DFT results

When POBr3 (space group Aem2) is calculated with r2SCAN+D3(BJ), the volume is 29.7 Å³ per atom. In experiments on POBr3 (Pnma), the volume is 29.13 Å³/atom (diffraction).
When CS2 (space group Pnma, orthorhombic) (at a pressure of 0.5 GPa) is calculated with MACE-MPA-0+D3(BJ) (machine-learned potential) (remark: doubtful: it relaxed to a cell whose proportions differ from the given one's by over 8%), the volume is 24.3 Å³ per atom.